| formula | symmetry | system | expt. | functional | result |
|---|---|---|---|---|---|
| YRu2Si2 | I4/mmm, No. 139 | - | - | PBE | density of states within about 0.2 eV of the Fermi level 0.500 states/eV per atom |
| Sr2ZnP2 | I4/mmm, No. 139 | - | - | mBJ | hole mass (harmonic mean over directions) 0.505 m_e |
| B2NP | Cm | +1.5% uniaxial strain along [010], other dimensions held | - | r2SCAN+rVV10 | calculated band gap 0.0 eV |
| rutile MgF2 | - | - | density = 3.177 g/cm³ (sellaite, X-ray), a = 4.62 Å (tP6) | PBEsol | density 3.135 g/cm³; mean distance to the nearest neighbour 1.991 Å; lattice constant a 4.641 Å; lattice constant c 3.064 Å; mean distance from the Mg site to its 6 nearest neighbours 1.999 Å |
| hcp Sc | P63/mmc, No. 194 | at a pressure of 3 GPa | Sc (P63/mmc) at ambient pressure: resistivity = 56.2 μΩ cm (electrical conductivity) | PBEsol | phonon-limited resistivity at 300 K 40 μΩ cm |
| KLiTe | P4/nmm | -1% uniaxial strain along [001] | - | PET-OMat-S (machine-learned potential) | mean lattice thermal conductivity at 300 K 1.951 W/(m K); lattice thermal conductivity across the c axis at 300 K 2.283 W/(m K); lattice thermal conductivity along the c axis at 300 K 1.287 W/(m K); mean lattice thermal conductivity at 300 K with a single isotope of each element 2.009 W/(m K) |
| rock-salt BN | - | - | BN (F-43m): volume = 5.91 Å³/atom (diffraction) | PBEsol | volume 5 Å³/atom |
| CoTe2 | Pnnm, No. 58 | - | - | RPBE | net magnetic moment 0.1 μB/atom |